Calculated properties

With r2SCAN meta-GGA, we obtain for Ge1 Si2 Sn1 (space group P-4m2, no. 115) ((110) biaxial strain, ε = -1%) a lattice constant a of 4.077 angstrom, a c-axis length of 5.742 angstrom, a density of 4.307 g/cm³, a ⟨d_NN⟩ of 2.464 angstrom, a shortest Sn–X distance (X in the first shell) of 2.557 angstrom and a distance from tin to the furthest atom in its first coordination sphere of 2.557 angstrom.
With GGA-PBE, we obtain for Ga2 Ni9 V1 (space group P4/mmm, no. 123) a lattice constant a of 3.569 angstrom and a c-axis length of 10.65 angstrom.
With GGA-PBE, we obtain for Mn1 O3 Ru1 (space group R3c, no. 161) ((0001) biaxial strain, ε = +1%) a lattice constant a of 5.057 angstrom, a c-axis length of 14.10 angstrom, a density of 6.506 g/cm³, a ⟨d_NN⟩ of 1.970 angstrom, a shortest O–X distance (X in the first shell) of 1.951 angstrom and a distance from oxygen to the furthest atom in its first coordination sphere of 2.115 angstrom.
Calculations on In1 K1 Pd1 (space group F-43m, no. 216) with GGA-PBE yield a lattice constant a of 7.031 angstrom, a density of 4.974 g/cm³, a ⟨d_NN⟩ of 3.045 angstrom, a shortest In–X distance (X in the first shell) of 3.045 angstrom and a distance from indium to the furthest atom in its first coordination sphere of 3.045 angstrom.
Calculations on Nb1 Si4 Ta1 V2 (space group Pmmm, no. 47) with GGA-PBEsol yield a lattice constant a of 3.352 angstrom, a lattice constant b of 4.437 angstrom, a c-axis length of 7.576 angstrom, a density of 7.192 g/cm³, a ⟨d_NN⟩ of 2.506 angstrom and a shortest V–X distance (X in the first shell) of 2.480 angstrom.
Calculations on Ni1 Pt1 Si2 (space group Pmn2_1, no. 31) with GGA-PBEsol yield a lattice constant a of 3.475 angstrom, a lattice constant b of 5.359 angstrom, a c-axis length of 5.776 angstrom, a density of 9.569 g/cm³, a ⟨d_NN⟩ of 2.345 angstrom and a shortest Pt–X distance (X in the first shell) of 2.343 angstrom.
With PBE+D3(BJ), we obtain for Cl1 P1 W1 (space group P-6m2, no. 187) a lattice constant a of 3.009 angstrom, a c-axis length of 12.91 angstrom, a density of 8.208 g/cm³, a ⟨d_NN⟩ of 2.503 angstrom, a shortest P–X distance (X in the first shell) of 2.483 angstrom and a distance from phosphorus to the furthest atom in its first coordination sphere of 2.483 angstrom.
With GGA-PBE, we obtain for Al1 In2 P3 (space group P3m1, no. 156) a lattice constant a of 4.100 angstrom, a c-axis length of 10.06 angstrom, a density of 3.966 g/cm³, a ⟨d_NN⟩ of 2.472 angstrom, a shortest In–X distance (X in the first shell) of 2.539 angstrom and a distance from indium to the furthest atom in its first coordination sphere of 2.583 angstrom.
Calculations on S10 Ta3 V1 (space group P4mm, no. 99) (at a pressure of 4 GPa) with GGA-PBE yield a lattice constant a of 6.395 angstrom, a c-axis length of 10.51 angstrom, a density of 3.535 g/cm³, a ⟨d_NN⟩ of 2.241 angstrom, a shortest Ta–X distance (X in the first shell) of 2.197 angstrom and a distance from tantalum to the furthest atom in its first coordination sphere of 2.334 angstrom.
With PBE+D3(BJ), we obtain for Ga8TeSe7 (space group P3m1) a lattice constant a of 3.813 angstrom, a c-axis length of 31.99 angstrom, a density of 5.104 g/cm³, a ⟨d_NN⟩ of 2.473 angstrom, a shortest Te–X distance (X in the first shell) of 2.610 angstrom and a distance from tellurium to the furthest atom in its first coordination sphere of 2.610 angstrom.
Calculations on ScFeGe (space group P-62m) (no spin) with GGA-PBE yield a lattice constant a of 6.729 angstrom, a c-axis length of 3.517 angstrom, a density of 6.265 g/cm³ and a ⟨d_NN⟩ of 2.549 angstrom. In experiments on ScFeGe (hexagonal Fe2P-type, P-62m), a = 6.532 Å (2 K, neutron powder diffraction).
Calculations on Mo1 Si4 W1 (space group Cmme, no. 67) ((010) biaxial strain, ε = +1%) with GGA-PBEsol yield a lattice constant a of 4.572 angstrom, a lattice constant b of 7.800 angstrom, a c-axis length of 9.143 angstrom, a density of 7.988 g/cm³, a ⟨d_NN⟩ of 2.587 angstrom and a shortest W–X distance (X in the first shell) of 2.612 angstrom.
With rVV10, we obtain for Sn4S2TeSe (space group Pm) (-2.4% biaxial strain in the (001) plane) a lattice constant a of 4.586 angstrom, a lattice constant b of 4.123 angstrom, a c-axis length of 11.88 angstrom, a density of 5.511 g/cm³, a ⟨d_NN⟩ of 2.748 angstrom and a shortest S–X distance (X in the first shell) of 2.694 angstrom.
Calculations on titanium orthosilicate (space group Cmmm, no. 65) (at a pressure of 5 GPa) with GGA-PBEsol yield a lattice constant a of 6.195 angstrom, a lattice constant b of 6.246 angstrom, a c-axis length of 2.774 angstrom, a density of 4.330 g/cm³, a ⟨d_NN⟩ of 1.814 angstrom and a ⟨d⟩ from the Si site to its 6 NNs of 1.798 angstrom.
Calculations on Ce1 Ni4 Zr1 (space group F-43m, no. 216) ([111] axis strained uniaxially by +1%) with GGA-PBEsol yield a lattice constant a of 6.988 angstrom, a density of 9.076 g/cm³, a ⟨d_NN⟩ of 2.599 angstrom, a shortest Ce–X distance (X in the first shell) of 2.887 angstrom, a distance from cerium to the furthest atom in its first coordination sphere of 3.041 angstrom and an average transverse strain of -0.294 %.
With GGA-PBEsol, we obtain for a sheet of FePS3 a lattice constant a of 5.808 angstrom, a ⟨d_NN⟩ of 2.126 angstrom and a vertical height h between the lowest and highest atoms of 3.099 angstrom.
Calculations on Bi1 Na6 O8 Sb1 (space group P2, no. 3) with GGA-PBEsol yield a lattice constant a of 5.568 angstrom, a lattice constant b of 6.657 angstrom, a c-axis length of 5.838 angstrom, a density of 4.864 g/cm³, a ⟨d_NN⟩ of 2.143 angstrom and a β angle of the conventional unit cell of 109.7 deg.
Calculations on Al2 As1 Ga3 P4 (space group Cm, no. 8) ([001] axis strained uniaxially by +1%) with GGA-PBEsol yield a lattice constant a of 12.90 angstrom, a lattice constant b of 3.880 angstrom, a c-axis length of 9.608 angstrom, a density of 3.678 g/cm³, a ⟨d_NN⟩ of 2.371 angstrom and a shortest P–X distance (X in the first shell) of 2.356 angstrom.
Calculations on Cd1 Hg1 S1 Te1 (space group Pmm2, no. 25) ((001) biaxial strain, ε = -0.5%) with GGA-PBE yield a lattice constant a of 4.443 angstrom, a lattice constant b of 4.453 angstrom, a c-axis length of 12.58 angstrom, a density of 6.306 g/cm³, a ⟨d_NN⟩ of 2.698 angstrom and a shortest S–X distance (X in the first shell) of 2.599 angstrom.
Calculations on Al2 As3 In1 (space group P3m1, no. 156) ([0001] axis strained uniaxially by +1.6%) with GGA-PBEsol yield a lattice constant a of 4.097 angstrom, a c-axis length of 10.24 angstrom, a density of 4.389 g/cm³, a ⟨d_NN⟩ of 2.497 angstrom, a shortest In–X distance (X in the first shell) of 2.582 angstrom and a distance from indium to the furthest atom in its first coordination sphere of 2.652 angstrom.
With GGA-PBEsol, we obtain for Cu3 S2 Se2 Ta1 (space group Cmm2, no. 35) ((001) biaxial strain, ε = +1%) a lattice constant a of 7.750 angstrom, a lattice constant b of 8.014 angstrom, a c-axis length of 5.496 angstrom, a density of 5.776 g/cm³, a ⟨d_NN⟩ of 2.346 angstrom and a shortest Se–X distance (X in the first shell) of 2.438 angstrom.
Calculations on B2 C2 In1 Na1 (space group P-3m1, no. 164) (at a pressure of 6 GPa) with GGA-PBEsol yield a lattice constant a of 2.796 angstrom, a c-axis length of 9.141 angstrom, a density of 4.921 g/cm³, a ⟨d_NN⟩ of 1.974 angstrom, a shortest C–X distance (X in the first shell) of 1.615 angstrom and a distance from carbon to the furthest atom in its first coordination sphere of 1.615 angstrom.
With r2SCAN meta-GGA, we obtain for C4 Hf1 Ti3 (space group C2/m, no. 12) a lattice constant a of 10.35 angstrom, a lattice constant b of 3.126 angstrom, a c-axis length of 5.412 angstrom, a density of 7.129 g/cm³, a ⟨d_NN⟩ of 2.174 angstrom and a β angle of the conventional unit cell of 100.0 deg.
Calculations on W3Ag (space group P2/m) (-2% uniaxial strain along [010]) with GGA-PBE yield a lattice constant a of 2.709 angstrom, a lattice constant b of 4.461 angstrom, a c-axis length of 5.577 angstrom, a density of 16.66 g/cm³, a ⟨d_NN⟩ of 2.709 angstrom and a shortest Ag–X distance (X in the first shell) of 2.709 angstrom.
With GGA-PBEsol, we obtain for C3 Ti4 (space group R-3m, no. 166) ((10-10) biaxial strain, ε = +1.5%) a lattice constant a of 3.477 angstrom, a c-axis length of 24.58 angstrom, a density of 4.329 g/cm³, a ⟨d_NN⟩ of 2.063 angstrom, a shortest C–X distance (X in the first shell) of 2.028 angstrom and a distance from carbon to the furthest atom in its first coordination sphere of 2.240 angstrom.
Calculations on Ge1 O2 Zn1 (space group P4mm, no. 99) (at a pressure of 6 GPa) with rev-vdW-DF2 yield a lattice constant a of 3.752 angstrom, a c-axis length of 3.600 angstrom, a density of 5.569 g/cm³, a ⟨d_NN⟩ of 2.013 angstrom and a ⟨d⟩ from the Ge site to its 4 NNs of 2.091 angstrom.
Calculations on rubidium telluride (space group P6_3/mmc, no. 194) (at a pressure of 3 GPa) with DFT-LDA yield a lattice constant a of 5.716 angstrom, a c-axis length of 7.132 angstrom, a density of 4.913 g/cm³, a ⟨d_NN⟩ of 3.389 angstrom, a shortest Te–X distance (X in the first shell) of 3.300 angstrom and a distance from tellurium to the furthest atom in its first coordination sphere of 3.751 angstrom. In the lab, Rb2Te (phase not stated) at ambient pressure shows a density of 3.62 g/cm³ (pycnometric).
Calculations on Ge3Br2I4 (space group P-3m1) (-2% biaxial strain in the (0001) plane) with rev-vdW-DF2 yield a lattice constant a of 4.087 angstrom, a c-axis length of 20.47 angstrom, a density of 4.965 g/cm³, a ⟨d_NN⟩ of 2.942 angstrom, a shortest Ge–X distance (X in the first shell) of 2.847 angstrom and a distance from germanium to the furthest atom in its first coordination sphere of 2.990 angstrom.
With GGA-PBEsol, we obtain for Ni3 Ru3 Sc1 Zr1 (space group P-4m2, no. 115) ([110] axis strained uniaxially by +0.8%) a lattice constant a of 3.858 angstrom, a c-axis length of 7.363 angstrom, a density of 9.328 g/cm³, a ⟨d_NN⟩ of 2.647 angstrom, a shortest Zr–X distance (X in the first shell) of 2.690 angstrom and a distance from zirconium to the furthest atom in its first coordination sphere of 2.738 angstrom.
Calculations on Ag1 Cu5 Sn2 (space group Pm, no. 6) ([100] axis strained uniaxially by +1.5%) with DFT-LDA yield a lattice constant a of 4.901 angstrom, a lattice constant b of 4.258 angstrom, a c-axis length of 5.449 angstrom, a density of 9.684 g/cm³, a ⟨d_NN⟩ of 2.594 angstrom and a shortest Ag–X distance (X in the first shell) of 2.624 angstrom.
Calculations on a two-dimensional (2D) nanosheet of S2 Se4 Sn3 with r2SCAN meta-GGA yield a lattice constant a of 6.547 angstrom, a lattice constant b of 11.34 angstrom, a ⟨d_NN⟩ of 2.639 angstrom, a vertical height h between the lowest and highest atoms of 3.180 angstrom, a shortest S–X distance (X in the first shell) of 2.583 angstrom and a distance from sulfur to the furthest atom in its first coordination sphere of 2.603 angstrom.
Calculations on N3 Nb1 Ti2 (space group I4/mmm, no. 139) ((001) biaxial strain, ε = +2.4%) with GGA-PBEsol yield a lattice constant a of 3.096 angstrom, a c-axis length of 12.67 angstrom, a density of 6.309 g/cm³, a ⟨d_NN⟩ of 2.081 angstrom, a shortest Nb–X distance (X in the first shell) of 2.149 angstrom and a distance from niobium to the furthest atom in its first coordination sphere of 2.189 angstrom.